First-principles data

At the PET-OMat-S (machine-learned potential) level, AuInS2 in P-4m2 shows a mean atomic volume of 25 A^3/atom.
According to PET-OMat-S (machine-learned potential), CoCu5 in Cmmm has a mean atomic volume of 12 A^3/atom.
According to rMS-RPBEl, GaB2As3 in P3m1 has a mean atomic volume of 17 A^3/atom.
At the r²SCAN level, CsNaCdSe2 in I-4m2 shows a mean atomic volume of 31 A^3/atom.
According to HSE06, Ag5In in P-6m2 has a mean atomic volume of 19 A^3/atom.
At the optB88-vdW level, dilanthanum triselenide (La2Se3) in R-3c shows a mean atomic volume of 34 A^3/atom.
At the vdW-DF-cx level, MgBiS2Br in C2/m shows a mean atomic volume of 23 A^3/atom.
According to r²SCAN+SOC, tungstia (WO3) in Pbcm has a mean atomic volume of 14 A^3/atom. When WO3 (P21/c) is measured, the volume is 13.24 Å³/atom (diffraction).
At the r²SCAN+rVV10 level, Ca2ZnO3 in Immm shows a mean atomic volume of 13 A^3/atom.
According to HSE06, ZnCd4S2Se3 in R3m (-2% biaxial strain in the (0001) plane) has a mean atomic volume of 26 A^3/atom.
At the HSE06 level, CdHg2MnS4 in Cm (remark: not the ground state) shows a mean atomic volume of 25 A^3/atom.
According to r²SCAN, BaYZn2Ge2 in P-3m1 has a mean atomic volume of 24 A^3/atom.